K2LaNpO6 in I4/m / DFT-HSE06 / computed least direct gap: 3.15 eV
Cs2CdCl4 in C2/m / DFT-PBE / formation energy: -1.69 eV per atom [measured: Cs2CdCl4 (I4/mmm): formation enthalpy -1326 kJ/mol (powder, 298.1 K, solution calorimetry)]
Li$_2$V$_4$O$_9$ in P4/n / r2SCAN+U+rVV10 / formation energy: -2.38 eV per atom
Ir$_3$In$_3$Si$_4$ in Im$\bar{3}$m / DFT-PBE / formation energy: -0.39 eV per atom
Rb$_2$VCl$_4$ in Cmcm / r2SCAN+rVV10 / density: 3.08 g/cm³ / energy above competing phases: 39 meV/atom / cohesive energy: 3.77 eV/atom
BaSi2 in P4332 / DFT-PBE / density: 4.18 g/cm³ / energy above competing phases: 7 meV/atom / cohesive energy: 4.04 eV/atom / states at Fermi level: 0.054 per eV per atom [measured: BaSi2 (orthorhombic BaSi2 type, Pnma): density 3.68 g/cm³]
Sr2BN2Cl in Pnma / DFT-HSE06 / computed least direct gap: 4.11 eV
LaSeI in Pnma / DFT-PBE / volume: 31.7 Å³ per atom
NaNO2 in Imm2 / DFT-PBE / density: 2.04 g/cm³ / energy above competing phases: 10 meV/atom / cohesive energy: 4.03 eV/atom [measured: density 2.17 g/cm³ (orthorhombic, 273 K)]
Tl$_3$Ti$_2$F$_{11}$ in I4/mmm / DFT-r2SCAN / density: 5.33 g/cm³ / cohesive energy: 4.67 eV/atom
EuGa$_2$O(BO$_3$)$_2$ in C2 / DFT-r2SCAN (remark: the magnetic order is undecided) / net magnetic moment: 0.58 μB per atom
ScHfSi in Pnma / DFT-PBE / density: 6.98 g/cm³ / energy above competing phases: 160 meV/atom / cohesive energy: 5.58 eV/atom / states at Fermi level: 1.19 per eV per atom
HgCl in P21/c / r2SCAN+rVV10 / cohesive energy: 1.75 eV/atom [measured: HgCl (I4/mmm): cohesive energy 1.6355 eV per atom (enthalpy of atomisation at 298 K)]
NaLiBa$_2$P$_2$ in Ibam / HSEsol / computed least direct gap: 0.96 eV / density: 3.94 g/cm³ / energy above competing phases: 31 meV/atom
LuBiB$_2$O$_6$ in P2$_1$/c / DFT-r2SCAN / volume: 11.1 Å³ per atom
Nb$_7$Si$_2$O$_{11}$ in P$\bar{3}$m1 / DFT-r2SCAN / net magnetic moment: 0.00 μB per atom